Computed values

CdZnSSe [P3m1], (11-20) face, film 8.1 angstroms in thickness by PBEsol -> electron affinity χ 4.03 eV
Ga4SbAs3 [P-43m], neutral Ga monovacancy, 32-atom cell, chemical potentials of the pure elements by LDA (remark: doubtful: it includes the strain energy of another functional's geometry) -> ΔEf 3.20 eV
CaSb2 [P21/m] by PBE -> separation of the closest pair of atoms 2.992 angstrom
ilmenite-type MgGeO3 [R-3], (0001) face, film 9.2 angstroms in thickness by PBE+rVV10L -> ionisation energy 5.85 eV
Sb2Se3 [Pnma], freestanding sheet, 3L by HSE06@PBE -> electron affinity χ 4.02 eV; vs observed: Sb2Se3 (Pnma): electron affinity = 4.15 eV
BaSrSi4 [I-4m2], (1 0 0) face, film 9.0 angstroms in thickness by WC (remark: doubtful: it includes the strain energy of another functional's geometry) -> surface energy per unit area 0.89 J/m²
Fe2PtNi3 [P4/mmm], (110) surface, 5.4 Å film by PBEsol -> mean NN distance 2.436 angstrom, film thickness t from the outermost nuclear positions 3.821 angstrom, separation of the closest pair of atoms 2.391 angstrom
WMo3S5Se3 [Pm], neutral Mo monovacancy (next to 4 S and 2 Se), supercell size: 24 atoms by PBE+D3(BJ) -> average displacement of first-nearest-neighbor atoms away from the defect site 0.007 angstrom, largest atomic shift in the host crystal 0.401 angstrom
monoclinic ZrO2 [P21/c], (0 1 0) face, film 10.5 angstroms in thickness by PBEsol -> calculated minimum vertical band gap 2.096 eV; vs observed: bulk ZrO2 (monoclinic, P21/c): smallest direct gap = 5.3 eV (electron energy loss spectroscopy)
Ti4Pt4Ge3Si [Amm2], Sc atom occupying a Ti lattice site (site 2 of 3), 1 out of 8 by optB88-vdW (remark: doubtful) -> net spin magnetisation per cell 0.002 μ_B, maximum atom-resolved spin moment 0.000 μ_B
VS2 [P-3m1], sheet, 3 layers by LDA -> density of states within about 0.2 eV of the Fermi energy 0.674 states/eV per atom
Ni2GeSi [Pmc21], (0 1 0) face, film 11.3 angstroms in thickness by r²SCAN+rVV10 (remark: doubtful: it includes the strain energy of another functional's geometry) -> surface energy per unit area 2.43 J/m²
ZrMoS4 [Pmma], Br atom occupying a S lattice site (next to 2 Mo and 1 Zr), doped with 6.25% bromine by PBE+D3(BJ) -> a-axis length 11.97 angstrom, b-axis length 3.326 angstrom, lattice constant c 5.855 angstrom, average of the 3 shortest interatomic distances from the doping site 2.674 angstrom, atomic volume change ΔΩ/Ω0 1.949 %
SnSi7 [P-4m2], B atom occupying a Si lattice site (site 2 of 4), 1 out of 28 by LDA -> calculated occupied-unoccupied gap 0.000 eV
Ba6SnSiO10 [I-42m] by MACE-MPA-0+D3(BJ) (machine-learned potential) -> V/N 18.0 Å3/atom
BaZrO3 [I4/mcm], (1 0 0) face, film 11.9 angstroms in thickness by PBE -> calculated minimum vertical band gap 3.603 eV; vs observed: bulk BaZrO3 (cubic perovskite, Pm-3m): smallest direct gap = 5.3 eV (Γ-Γ)
W2Mo [Fmmm], (0 0 1) face, film 13.4 angstroms in thickness by PBEsol -> surface energy per unit area 3.49 J/m²
Bi2Te2Se [R-3m], freestanding sheet, number of layers: 1 by PBE0@PBE -> calculated minimum vertical band gap 2.283 eV; vs observed: bulk Bi2Te2Se (R-3m): band gap = 0.3 eV
Si3GeSn2 [Imm2], (1 0 0) face, film thickness: 6.2 Å, termination: H by PBEsol -> surface formation energy with respect to the bulk and H2 molecules 0.258 J/m²
CoNi4 [C2/m], (0 0 1) face, film 15.7 angstroms in thickness by WC (remark: doubtful: it includes the strain energy of another functional's geometry) -> surface energy per unit area 3.01 J/m²
GaP [R-3m], (11-20) face, film 3.9 angstroms in thickness by PBE0@PBE -> calculated minimum vertical band gap 2.208 eV; vs observed: bulk GaP (F-43m): smallest direct gap = 2.9 eV (0 K)
InGa4P5 [Cm], (0 1 0) face, film 7.8 angstroms in thickness by r2SCAN -> ionisation energy 5.57 eV
NaCrSe2 [R-3m] by HSEsol -> calculated band gap Eg 1.28 eV
Co [Fd-3m], (0 0 1) face, film 6.0 angstroms in thickness by PBE -> surface energy per unit area 2.40 J/m²; vs observed: Co (Fm-3m): mean surface energy = 1.95 J/m² (solid-vapour, near melting point)